Benchmark for NdOI (P4/nmm)

### Lattice constant a
| source | value | notes |
|---|---|---|
| measured | 4.056 Å | PbFCl type |
| measured | 4.051 Å | - |
| GGA-PBEsol | 4.004 Å | calculated |
| rVV10 | 4.103 Å | calculated |
| rev-vdW-DF2 | 4.046 Å | calculated |
| PBE+D3(BJ) | 4.044 Å | calculated |

### Lattice constant c
| source | value | notes |
|---|---|---|
| measured | 9.197 Å | PbFCl type, X-ray powder diffraction |
| measured | 9.172 Å | - |
| measured | 9.183 Å | PbFCl type |
| rev-vdW-DF2 | 9.023 Å | calculated |
| PBE+D3(BJ) | 8.913 Å | calculated |
| rVV10 | 9.07 Å | calculated |
| GGA-PBEsol | 9.107 Å | calculated |